Computed values

MgCuAl (space group Imma)
functional: optB86b-vdW
volume per atom: 16 Å^3/atom

Bi4As2Se3S (space group No. 8)
functional: r²SCAN
calculated density: 7.371 g/cc
mean nearest-neighbour (NN) spacing: 2.632 angstrom
unit-cell parameter a: 11.18 angstrom
lattice parameter b: 4.142 angstrom
c-axis length: 13.24 angstrom
angle β between the conventional lattice vectors a and c: 112.7 deg

NiO2 (space group R-3m)
functional: HSE06+D3
min. optical phonon freq. at Γ (imag. as negative): 575.5 1/cm

Pb2LaNbO6 (space group No. 87)
functional: HSE
computed band-gap energy: 2.6 eV

MoP (space group No. 194)
functional: MS2
volume per atom: 14 Å^3/atom
experiment: MoP (P-6m2): volume 14.35 Å³/atom (diffraction)

W2MoRu (space group No. 225)
functional: GGA-PBEsol
E_f: 0.2 eV per atom

chalcopyrite ZnSiP2 (space group No. 122)
functional: r2SCAN+D3(BJ)-ATM
min. optical phonon freq. at Γ (imag. as negative): 108.7 1/cm
average ε_∞: 9.479
polarization-averaged long-wavelength refractive index: 3.079
experiment: electronic permittivity 9.4 (in the basal plane), refractive index 3.31 (at 600 nm, in the basal plane, 300 K)

HfMoS3Te (space group No. 156)
functional: rev-vdW-DF2
remark: without LO-TO splitting
highest phonon wavenumber at q = 0 (without LO–TO splitting): 385 1/cm

Zr2GaP (space group R-3m)
functional: OFR2
computed band-gap energy: 0.0 eV

CdI2-type HfSe2
functional: rev-vdW-DF2
min. optical phonon freq. at Γ (imag. as negative): 93.14 1/cm
average lattice thermal conductivity at 300 K: 7.756 W/m·K
lattice thermal conductivity perpendicular to the c axis at 300 K: 10.57 W/m·K
c-axis component of the lattice thermal conductivity tensor at 300 K: 2.117 W/m·K
direction-averaged lattice contribution to the thermal conductivity at 300 K with every element isotopically pure: 7.838 W/m·K

ordered Mg0.5Zn0.5O (space group No. 31), +1.6% biaxial strain in the (001) plane, other dimensions held
functional: HSE
computed minimum direct band gap: 3.404 eV
experiment: Mg0.5Zn0.5O (alloy, P63mc): band gap 4.5 eV (film)

2H-SnS2 (space group No. 164), +2.25% shear strain between [0001] and [11-20]
functional: sX-LDA
computed band-gap energy: 1.9 eV
experiment: unstrained SnS2 (P-3m1): band gap 2.2 eV (298 K, direct)